Calculated properties

* wurtzite MgTe [P63mc], -0.75% biaxial strain in the (0001) plane: rSCAN theoretical E_g (direct) 3.112 eV [observed: unstrained MgTe (β, wurtzite, P63mc): band gap 3.49 eV (direct)]
* rhombohedral SrPdF₆ [R3̄m]: SOGGA11-X theoretical E_g (direct) 6.893 eV
* trigonal ScTlSnBr₆ [P312], under uniaxial strain of +1.5% in the [11̄00] direction, other dimensions fixed: SCAN0 theoretical E_g (direct) 4.626 eV
* rhombohedral ordered InP₀.₈₇₅As₀.₁₂₅ [R3m]: LDA theoretical E_g (direct) 0.271 eV
* zinc-blende beryllium selenide [F4̄3m], under biaxial strain of +2.4% in the (111) plane: CAM-B3LYP theoretical E_g (direct) 7.960 eV, E(ε) − E(0) 9.894 meV/atom, mean biaxial stress (tension positive) 4.373 GPa [observed: unstrained BeSe (zincblende, F-43m): smallest direct gap 5.5 eV (direct gap at zone centre)]
* tetragonal Ga₆PAs₅ [P4̄m2], fixed Al₆PAs₅ cell: SCAN+rVV10 theoretical E_g (direct) 0.824 eV
* triclinic Sr₂TlInBr₅Cl [P1]: GW (G0W0 from PBEsol) theoretical E_g (direct) 5.423 eV
* Ba6Se3TeS2 [C2/m], -2% biaxial strain in the (001) plane: B3LYP theoretical E_g (direct) 3.035 eV
* rhombohedral CaZrN₂ [R3̄m], pressurized to 4.5 GPa: r2SCAN theoretical E_g (direct) 1.423 eV
* SnSiO4 [I41/a]: HSE06 theoretical E_g (direct) 4.020 eV
* SrMg2AsSb [P3m1], on the lattice of CaMg2AsSb: r²SCANh theoretical E_g (direct) 2.168 eV
* tetragonal ordered GaP₀.₈Sb₀.₂ [I4̄m2], fixed Ga₅As₄Sb cell: HSE06 theoretical E_g (direct) 0.964 eV
* rhombohedral thorium nitride fluoride (ThNF) [R3̄m]: HSE06 theoretical E_g (direct) 3.273 eV [observed: band gap 3.0 eV (approximate experimental value)]
* monoclinic NaY₂AgSe₄ [P2/m], pressurized to 4 GPa: DD-r²SCANH theoretical E_g (direct) 3.071 eV
* rhombohedral CdZnIn₄O₈ [R3m], +1.6% (0001) biaxial strain, out-of-plane dimension fixed: AM05 theoretical E_g (direct) 0.402 eV
* monoclinic Li₂In₂S₃Se [C2]: MS0 theoretical E_g (direct) 2.663 eV